Simulation summary

Calculations on Y3TlZnP4 (space group P-43m) (+1.6% biaxial strain in the (001) plane, other dimensions held) with HSE06@PBE yield a calculated VBM–CBM gap of 1.56 eV.
Experiment gives unstrained AlSb (F-43m) a band gap of 1.6 eV (300 K). With PBE+D3(BJ), we obtain for zinc-blende aluminum antimonide (cell parameters taken from GaSb) a calculated VBM–CBM gap of 1.21 eV.
Experimentally, Li2TiTeO6 (Pnn2) has a band gap of 3.67 eV. With r²SCAN, we obtain for orthorhombic Li2TiTeO6 (space group Pmm2) (remark: doubtful: so small a gap may close between the k-points) a calculated VBM–CBM gap of 0.05 eV.
Calculations on calcite-type zinc carbonate (biaxially strained by -0.8% in the (0001) plane) with PBE0@PBE yield a calculated VBM–CBM gap of 6.67 eV.
With PBEsol, we obtain for monoclinic Ti3CrCN3 (space group Cm) (-3% axial strain in the [001] direction) a calculated VBM–CBM gap of 0.00 eV.
With HSE06@PBE, we obtain for AlNbO4 (space group Cmmm) (+0.8% biaxial strain in the (010) plane) a calculated VBM–CBM gap of 3.41 eV.
With HSE06@PBE, we obtain for orthorhombic HfZr3O8 (space group Amm2) (biaxially strained by +1.5% in the (001) plane) a calculated VBM–CBM gap of 5.86 eV.
Calculations on rhombohedral Mg6ZnO7 (space group R-3m) (under uniaxial strain of +2% in the [11-20] direction, other dimensions fixed) with r²SCAN yield a calculated VBM–CBM gap of 4.15 eV.